Computed values

Q: What does PET-OMat-S (machine-learned potential) give for tetragonal TaTe<sub>4</sub> (#124) (remark: without LO-TO splitting)?
A: The highest zone-center phonon is 177 cm⁻¹.

Task: estimate the PBEsol result for hexagonal CaMgAl (#189) (remark: doubtful).
Answer: density of states within about 0.2 eV of the Fermi level 0.543 states/eV per atom

Q: What does PET-MAD-S 1.6 (machine-learned potential) give for Na2CaHfTe4 (P2/m) (at 8 GPa) (remark: without LO-TO splitting)?
A: The highest zone-center phonon is 257 cm⁻¹.

When PtS2 (P-3m1) is measured, the band gap is 0.7 eV (powder, quoted from Hulliger).
Q: What does HSE06+D3 give for 1T-PtS<sub>2</sub>?
A: The calculated band gap is 1.33 eV.

Q: What does HISS+SOC give for tetragonal HfTaMo<sub>2</sub> (#123)?
A: The volume is 17.3 Å³ per atom.

Q: What does r2SCAN+SOC give for MgHgZn2Se4 (P-4m2) (-4.5% biaxial strain in the (001) plane)?
A: The energy relative to the unstrained cell is 21.14 meV/atom and the mean in-plane stress, positive in tension is -3.138 GPa.

Q: What does r²SCAN give for tetragonal Lu<sub>4</sub>N<sub>3</sub> (#139) (fixed Y<sub>4</sub>N<sub>3</sub> cell)?
A: The mean distance to the nearest neighbour is 2.399 Å and the mean distance from the Lu site to its first shell of neighbours is 2.445 Å.

Q: What does SevenNet-0 (machine-learned potential) give for tetragonal YSc<sub>2</sub>Al<sub>2</sub>N<sub>5</sub> (#139)?
A: The formation energy is -1.41 eV per atom.